Sr₂Pd₃AgGa₄ (#115) by r2SCAN => interband ε2 (3 eV) 4.0, interband ε2 (5 eV) 4.4
FeRh₂Se₄ (#12) by HSE06 => electron mass in the lightest direction 0.22 m_e, electron mass in the heaviest direction 0.73 m_e, electron density of states mass 0.90 m_e, effective density of conduction states at 300 K 2.1e+19 per cm³, hole mass 0.77 m_e, hole mass in the lightest direction 0.47 m_e
K₂SrHfH₈ (#82) by r2SCAN => field gradient Vzz (Sr) 3.33 ×10²¹ V/m², field gradient's asymmetry (Sr) 0.00, quadrupole coupling size (Sr) 24.6 MHz, highest NQR line (Sr) 4.09 MHz, field gradient Vzz (Hf) -21.0 ×10²¹ V/m², field gradient's asymmetry (Hf) 0.00
Nb₂MnRh₃ (#65) by r2SCAN => shear modulus 86.8 GPa, Young's modulus 229 GPa, Poisson ratio 0.32, density 10.1 g/cm³, hydrostatic bulk modulus 205 GPa, universal anisotropy index 0.57
Mg₁₄GaBi (#187) by r2SCAN => states at the Fermi level per eV per atom of its element (Ga 4s) 0.065, states at the Fermi level per eV per atom of its element (Ga 4p) 0.52, states at the Fermi level per eV per atom of its element (Bi 6s) 0.011, states at the Fermi level per eV per atom of its element (Bi 6p) 0.30
SrLaCuGaO₅ (#8) by r2SCAN => mean electron mass 1.40 m_e
Ca3Rh2Cu (P4/mmm) by r2SCAN => field gradient Vzz (Rh) 2.52 ×10²¹ V/m², field gradient's asymmetry (Rh) 0.00, field gradient Vzz (Cu) -0.90 ×10²¹ V/m², field gradient's asymmetry (Cu) 0.00, quadrupole coupling size (Cu) 4.79 MHz, highest NQR line (Cu) 2.39 MHz
Ba2Mg4In3Sn (P-4m2) by r2SCAN => electrons per atom (filled shells, Sn 5s) 1.7, band centre from the Fermi level (filled shells, Sn 5s) -7.03 eV, electrons per atom (filled shells, Sn 5p) 3.6, band centre from the Fermi level (filled shells, Sn 5p) -1.99 eV
Ca4Pd3 (R-3m) by r2SCAN => energy of formation -0.6 eV/atom
Cu₃GaF₈ (#5) by r2SCAN => energy of formation -2.0 eV/atom
SrLaGaO₄ (#107) by r²SCAN shifted to the HSE06 gap => refractive index at long wavelengths 1.98, electronic permittivity 3.91, refractive index at 589 nm 2.01, birefringence at long wavelengths 0.038, birefringence at 589 nm 0.039, Abbe number 42; vs experiment: SrLaGaO4 (tetragonal, I4/mmm): electronic permittivity = 4.54 (along a, infrared reflectance); SrLaGaO4 (alloy, I4/mmm): refractive index = 2.0189 (in the basal plane, ellipsometry at 488 nm)
Sr₂Al₃O₆F (#2) by r2SCAN => mean electron mass 0.45 m_e